Crystal	Space group	Method	Result	experimental value
orthorhombic AlMoO<sub>4</sub>	Cmmm	r2SCAN+U	calculated band gap 1.7 eV	-
mullite-type BiMn<sub>2</sub>O<sub>5</sub>	-	DFT-r2SCAN	net magnetization 0.0 Bohr magnetons per atom	-
tetragonal CdSn<sub>2</sub>As<sub>2</sub>	I4<sub>1</sub>/amd	HSE06 with spin-orbit coupling	HSE06 energy gap without minus with spin-orbit interaction 0.00 eV	-
pyrite-type MgTe<sub>2</sub>	-	DFT-HSE06	mean atomic volume 29 Å³ per atom	volume = 28.89 Å³/atom (diffraction)